PdLi<sub>2</sub>F<sub>4</sub> (I4/m) / HSE06 / calculated least direct gap 4.24 eV
⅓ CN + ⅓ F + ⅓ P on the C face of 3C-SiC(111) at −0.7% strain / PBEsol (remark: counted from the hydrogen-terminated face) / added surface stress -4.41 N/m
Al<sub>3</sub>Ba<sub>3</sub>Si (Imm2) / r²SCAN / magnetic moment 0.1 μB/atom
AuCu<sub>6</sub>Rh (Immm) / r²SCAN / formation energy 0.0 eV/atom
HfN/AlN/GaN heterostructure under −1.65% strain with a 14-monolayer barrier and In in plane 4 of the channel / LDA (remark: planes in order from the GaN) / sheet density 43.5 10¹²/cm² / mean barrier height 1.45 eV / least buckling of a nitride plane 0.56 Å / depth of the electron gas 7.44 Å / subband splitting 1.06 eV
TiTl<sub>2</sub>O<sub>3</sub> (Cmc2<sub>1</sub>) / r²SCAN / volume 17 Å³/atom
Ba2Ac2CuGa3 (Pmm2) / r²SCAN / volume 32 Å³/atom
InHg<sub>2</sub>LiTe<sub>4</sub> (I-42m) / r2SCAN with spin-orbit coupling / valley splitting of the valence edge in r2SCAN 0.000 meV
CsLi<sub>2</sub>N<sub>3</sub>H<sub>6</sub> (Cmcm) / r2SCAN+rVV10 / volume 11 Å³/atom [observed: volume 11.04 Å³/atom (diffraction)]
Mo<sub>2</sub>ZrPbS<sub>6</sub> (P6<sub>3</sub>/mcm) / r²SCAN / volume 21 Å³/atom
AlScF<sub>6</sub> (R-3), (10-14)-oriented surface / r2SCAN+rVV10 / surface energy 1.1 J/m2
LiNb2Se4 (Pnnm), (100) surface / r²SCAN / surface energy 0.3 J/m2